Simulation summary

- cubic barium oxide Ba₄O₃ (P-43m, #215), electron transport: HSE06+SOC Seebeck coefficient (1e+18 cm⁻³ doping, 300 K) -554 μV K⁻¹, Seebeck coefficient (1e+19 cm⁻³ doping, 300 K) -357 μV K⁻¹, Seebeck coefficient (1e+20 cm⁻³ doping, 300 K) -168 μV K⁻¹, Seebeck coefficient (1e+21 cm⁻³ doping, 300 K) -39 μV K⁻¹
- triclinic ZnInAlTeSe₃ (P1, #1), p-type carriers: HSE06+SOC largest ratio of power factor to scattering time at room temperature with a thermopower of at least 100 μV/K in magnitude 6.8 ×10¹⁰ W/(m K² s)
- trigonal barium scandium tungsten oxide Ba₃Sc₂WO₉ (P-3m1, #164): r2SCAN meta-GGA rms vibrational amplitude of barium along a single axis at T = 298 K 0.078 Å, rms vibrational amplitude of scandium along a single axis at T = 298 K 0.062 Å, rms vibrational amplitude of tungsten along a single axis at T = 298 K 0.052 Å, rms vibrational amplitude of oxygen along a single axis at T = 298 K 0.088 Å
- YAgZnF6 (P-31c), holes: r2SCAN+SOC (remark: The holes are so heavy that they may hop rather than move in bands, which the calculation assumes) maximum power factor per unit relaxation time (PF/τ) at room temperature 8.0 ×10¹⁰ W/(m K² s), maximum power factor per unit relaxation time (PF/τ) at 600 K 6.3 ×10¹⁰ W/(m K² s), maximum power factor per unit relaxation time (PF/τ) at 900 K 4.8 ×10¹⁰ W/(m K² s)
- trigonal Ac₂GeCl₂ (P-3m1, #164): r2SCAN+rVV10 rms vibrational amplitude of actinium along a single axis at T = 0 K 0.033 Å, rms vibrational amplitude of germanium along a single axis at T = 0 K 0.043 Å, rms vibrational amplitude of chlorine along a single axis at T = 0 K 0.058 Å
- monoclinic lutetium iron oxide LuFe₂O₄ (Pm, #6): r2SCAN+U magnetization M 0.00 μB/atom; vs measured: LuFe2O4 (charge-ordered layered rhombohedral-derived, R-3m): saturation moment per atom = 0.4143 μB (magnetisation)
- Sr7Os4O19 (C2/m): r2SCAN meta-GGA F_vib including zero-point energy at 50 K 58 meV atom⁻¹, F_vib including zero-point energy at 100 K 55 meV atom⁻¹, F_vib including zero-point energy at 200 K 43 meV atom⁻¹, F_vib including zero-point energy at 298 K 22 meV atom⁻¹, F_vib including zero-point energy at 600 K -79 meV atom⁻¹, F_vib including zero-point energy at 1000 K -269 meV atom⁻¹
- tetragonal Sr₂CuO₂Br₂ (I4/mmm, #139), temp. 300 K: r2SCAN+rVV10 v_median of heat carriers along the axis of smallest κ 0.96 km s⁻¹, τ_median of heat carriers along the axis of smallest κ 6.8 ps
- Zr8N5 (P-4m2): r2SCAN meta-GGA electrical resistivity along the a axis at room temperature 72 μΩ-cm, resistivity ρc at room temperature 38 μΩ-cm
- TiVO4 (C2/m): r2SCAN+U dω/dP of the highest-frequency phonon 3.9 cm-1/GPa, mode Grüneisen parameter γ(ω_max) 0.78, minimum of −∂ln ωi/∂ln V over modes with ωi ≥ 50 cm-1 -1.6, B0 177 GPa
- triclinic CaV(BO₃)₂ (P-1, #2), temp. 300 K: r2SCAN+U third-order anharmonic force in classically sampled thermal configurations as a percent of the harmonic force 14, four-phonon share of heat-carrying phonon scattering in per cent 4, percentage contribution of tunneling to thermal conductivity 4
- LaYV2O8 (I-4m2): r2SCAN meta-GGA electron-phonon contribution to the band gap temperature coefficient at room temperature (fixed lattice) -0.55 meV/K, zero-point vibrational correction to the bandgap without lattice expansion -441 meV, vibrational correction to the static bandgap at room temperature without lattice expansion -531 meV